DFT results

Ta3WMo2 (Amm2), uniaxially strained by -0.75% along [010]
functional: r2SCAN
atomic volume: 16.7 A^3/atom

LaYNi2S6 (P4/mmm)
functional: PBE
crystal density: 4.853 g cm⁻³
average nearest-neighbor distance ⟨d_NN⟩: 2.425 angstrom
a-axis lattice constant: 4.491 angstrom
length of lattice vector c: 9.121 angstrom
mean S-site bond distance (CN = 2): 2.270 angstrom

TiCoNiSi3 (R3m), biaxial ε_∥ = -1%, (0001) plane
functional: PET-OMat-S (machine-learned potential)
strain energy: 2.534 meV atom⁻¹
average in-plane normal stress (+ tensile, − compressive): -2.983 GPa

WSO6, two-dimensional crystal
functional: SevenNet-0 (machine-learned potential)
minimum optical phonon frequency ω_min at the Γ point (imaginary modes negative): -483.3 cm-1

rock salt cadmium monoxide
functional: MACE-MPA-0 (machine-learned potential)
formation energy from the elements: -1.16 eV per atom
measured: formation enthalpy = -258.2 kJ/mol (monteponite)

YScAlN3 (Cmmm)
functional: PET-OMat-S (machine-learned potential)
minimum optical phonon frequency ω_min at the Γ point (imaginary modes negative): -237.6 cm-1

MgZnO2 (R3m), +2.4% biaxial strain in the (0001) plane
functional: r2SCAN
atomic volume: 12.2 A^3/atom

AuSbS2 (R3m)
functional: PBEsol
DOS within ~0.2 eV of E_F: 0.207 states/eV per atom
average v_F: 4.424 10⁵ m/s

InYAl2N4 (Pm)
functional: PBEsol
reciprocal of the direction-averaged inverse hole effective mass: 1.336 m_0

Ta4NiP (P4/mcc)
functional: PBE
maximum local spin moment: 0.000 μ_B

Sc3Al5N8 (Cm)
functional: PET-OMat-S (machine-learned potential)
atomic volume: 12.0 A^3/atom

τ-AlMn
functional: PBE
a-axis lattice constant: 2.751 angstrom
length of lattice vector c: 3.494 angstrom
crystal density: 5.145 g cm⁻³
average nearest-neighbor distance ⟨d_NN⟩: 2.615 angstrom
measured: a = 2.773, c = 3.608 Å (powder, synchrotron X-ray diffraction); AlMn (τ (L1_0), P4/mmm): density = 5.2 g/cm³

MnFe3 (P4/mmm), biaxial ε_∥ = -1%, (110) plane
functional: LDA
DOS within ~0.2 eV of E_F: 1.284 states/eV per atom
average v_F: 2.340 10⁵ m/s
spin polarisation near the Fermi level: 47.07 %
maximum local spin moment: 2.078 μ_B

SnGeSe2 (Pmn21), Pm order with 100% unlike pairs
functional: HSE06@PBE
computed E_g: 0.84 eV

HfZr3S4O4 (Cmmm)
functional: PBE
formation energy from the elements: -2.35 eV per atom

ZrW2MoN4 (P2/m), +0.8% uniaxial strain along [100]
functional: PBEsol
a-axis lattice constant: 5.028 angstrom
b-axis lattice constant: 2.876 angstrom
length of lattice vector c: 5.758 angstrom
crystal density: 12.18 g cm⁻³
average nearest-neighbor distance ⟨d_NN⟩: 2.173 angstrom
shortest bond length from Zr to its first coordination sphere: 2.257 angstrom

Fe2Ge2O7 (C2/m)
functional: PBE+U
maximum local spin moment: 4.300 μ_B

CsKTeCl6 (F-43m), -1% uniaxial strain along [110]
functional: PET-MAD-S 1.6 (machine-learned potential)
atomic volume: 30.8 A^3/atom

SnFeGe (Ima2), ↑↓↑↓ spin stacking of (001) planes
functional: PBEsol
magnetic moment per atom: 0.00 μ_B/atom

PbTiCl6 (R3), biaxial ε_∥ = +3%, (0001) plane
functional: rev-vdW-DF2
a-axis lattice constant: 7.001 angstrom
crystal density: 3.391 g cm⁻³
average nearest-neighbor distance ⟨d_NN⟩: 2.422 angstrom
shortest bond length from Cl to its first coordination sphere: 2.331 angstrom
maximum first-shell Cl–neighbour separation r_max: 2.399 angstrom
perpendicular strain ε_⊥ along the (0001) normal: -1.857 %

SrN2 (I4/mmm)
functional: LDA
DOS within ~0.2 eV of E_F: 0.484 states/eV per atom
average v_F: 5.414 10⁵ m/s

hafnium(IV) selenide, two-dimensional crystal, in-plane uniaxial ε = +0.8%, ⊥ shortest lattice translation
functional: HSE06@PBE
valence band maximum below the vacuum level: 5.81 eV

MgSn2ZnO4 (P4/nmm)
functional: rVV10
a-axis lattice constant: 3.918 angstrom
length of lattice vector c: 16.21 angstrom
crystal density: 5.218 g cm⁻³
average nearest-neighbor distance ⟨d_NN⟩: 2.088 angstrom

Sn3S2Se (P-3m1)
functional: PBE
minimum optical phonon frequency ω_min at the Γ point (imaginary modes negative): -43.63 cm-1